Simulation summary

Task: estimate the DFT-r2SCAN result for Pb8Zr6TaMoO24 [R3] (remark: the magnetic order is undecided).
Answer: maximum atomic magnetic moment μ_max 1.62 Bohr magnetons and μ0M 0.06 T

Task: estimate the DFT-r2SCAN result for GdN4Zr3 [No. 221].
Answer: maximum atomic magnetic moment μ_max 6.82 Bohr magnetons, μ0M 0.00 T, unsigned degree of spin polarisation at EF 0.00 % and min(E_non-FM) − EFM -20 meV per magnetic atom

Q: What does r2SCAN+rVV10 give for PbMnF8 [C2/m]?
A: The maximum atomic magnetic moment μ_max is 2.35 Bohr magnetons, the μ0M is 0.00 T and the min(E_non-FM) − EFM is -1 meV per magnetic atom.

In the lab, Ni2SiO4 (Pnma) shows an ordered moment of 2.08 μB (for Ni, 2 K, neutron powder diffraction).
Task: estimate the r2SCAN+U+rVV10 result for gamma-dinickel orthosilicate.
Answer: maximum atomic magnetic moment μ_max 1.70 Bohr magnetons, μ0M 0.00 T and min(E_non-FM) − EFM -2 meV per magnetic atom

Task: estimate the r2SCAN+rVV10 result for As16Cd6CuMo [No. 23].
Answer: maximum atomic magnetic moment μ_max 0.79 Bohr magnetons, μ0M 0.00 T and min(E_non-FM) − EFM -3 meV per magnetic atom

Task: estimate the DFT-r2SCAN result for Ni5GaTe2 [I4/mmm].
Answer: maximum atomic magnetic moment μ_max 0.31 Bohr magnetons, μ0M 0.00 T, unsigned degree of spin polarisation at EF 0.00 % and min(E_non-FM) − EFM -4 meV per magnetic atom

Q: What does DFT-r2SCAN give for Al4Fe3Ni [No. 51]?
A: The maximum atomic magnetic moment μ_max is 2.11 Bohr magnetons, the μ0M is 0.00 T, the unsigned degree of spin polarisation at EF is 0.00 % and the min(E_non-FM) − EFM is -34 meV per magnetic atom.

Task: estimate the r2SCAN+rVV10 result for Hf3MnSe7 [No. 62].
Answer: maximum atomic magnetic moment μ_max 4.28 Bohr magnetons, μ0M 0.00 T and min(E_non-FM) − EFM -131 meV per magnetic atom